formula & space group & system & observed & theory & remark & result \\
\hline
RbKBaSr5 & Amm2 & - & - & r2SCAN & - & volume 63.4 Å³ per atom \\
ordered Mg0.875Zn0.125O & P2/m & As_O (site 4 of 4), substitution level 1/16 & - & SevenNet-0 (machine-learned potential) & - & substitution energy 10.09 eV \\
InGaAs2 & Pmn21 & (100) surface, 4.1 Å film & bulk Ga0.5In0.5As (alloy, F-43m): band gap = 0.81 eV & PBEsol & - & theoretical smallest direct gap 1.713 eV \\
CdI2-type PtSe2 & - & - & - & PBE+D3(BJ) & - & density of states within about 0.2 eV of the Fermi level 0.245 states/eV per atom \\
Sn2GeS2Se4 & - & free-standing 2D crystal & - & r2SCAN & - & theoretical widest gap near the Fermi level 0.664 eV; theoretical gap between filled and empty levels 0.664 eV \\
GeSb2Te4 & R3m & Ag substituting for Ge, 1 in 4 & - & SCAN & doubtful: it includes the strain energy of another functional's geometry & substitution energy 0.17 eV \\
ordered Hg0.5Zn0.5S(11-20) & P3m1 & 5.9-Å-thick slab & - & HSE06@PBE & - & theoretical smallest direct gap 2.791 eV \\
Ti8Al2C3N3 & P3m1 & - & - & PET-OMAD-S (machine-learned potential) & - & energy of formation -1.27 eV per atom \\
cubic Ag2O(111) & Pn-3m & 8.1-Å-thick slab & - & HSE06 & - & ionization potential 5.76 eV \\
γ-Ni & - & - & volume = 10.94 Å³/atom (diffraction) & PBEsol & - & volume 10.4 Å³ per atom \\
YTaC2 & R-3m & - & - & PBE & - & density of states within about 0.4 eV of the Fermi level 0.178 states/eV per atom \\
WAs2(100) & C2/m & 12.0-Å-thick slab & - & PBE & - & surface energy 1.10 J/m² \\